DFT results

Sn2Si4CGe5 (P1); PET-OMAD-S (machine-learned potential) (remark: without LO-TO splitting); highest Γ-point phonon frequency 697 1/cm
cubic PbTiO3, relaxed from Pmmm; LDA (remark: without LO-TO splitting); highest Γ-point phonon frequency 509 1/cm; vs observed: PbTiO3 (tetragonal, P4mm): highest zone-centre phonon = 794 cm⁻¹ (single crystal, A1(LO3) mode, Raman)
RuCoNi2B4 (Pm); SevenNet-l3i5 (machine-learned potential) (remark: without LO-TO splitting); highest Γ-point phonon frequency 624 1/cm
SiO2 (P6_422), (0001) in-plane biaxial strain of +4.5%; PET-OMat-S (machine-learned potential) (remark: without LO-TO splitting); highest Γ-point phonon frequency 1111 1/cm; vs observed: unstrained SiO2 (rutile (stishovite), P42/mnm): highest zone-centre phonon = 967 cm⁻¹ (Raman scattering)
antifluorite Mg2Pb; r²SCAN (remark: without LO-TO splitting); highest Γ-point phonon frequency 216 1/cm
WMoS2Se2, 2D sheet, +0.8% in-plane biaxial strain; Stillinger-Weber (force field) (remark: without LO-TO splitting); highest Γ-point phonon frequency 486 1/cm
K2IBr (P4/mmm); PBE+D3 (remark: without LO-TO splitting); highest Γ-point phonon frequency 138 1/cm
SrC2N2Te2 (C2/c); PET-OMAD-S (machine-learned potential) (remark: without LO-TO splitting); highest Γ-point phonon frequency 2056 1/cm
Bi8Se3S (P3m1); GFN1-xTB (tight binding) (remark: doubtful: it relaxed to a cell whose proportions differ from the given one's by over 8%; without LO-TO splitting); highest Γ-point phonon frequency 245 1/cm
In3Ga3P5As (P3m1); PBE (remark: without LO-TO splitting); highest Γ-point phonon frequency 355 1/cm
CdZnO2 (P-4m2), uniaxial strain ∥ [100]: +1.5%, transverse dimensions constant; PBEsol (remark: without LO-TO splitting); highest Γ-point phonon frequency 484 1/cm
hcp Ag, (0001) in-plane biaxial strain of -3.6%; GFN1-xTB (tight binding) (remark: without LO-TO splitting); highest Γ-point phonon frequency 146 1/cm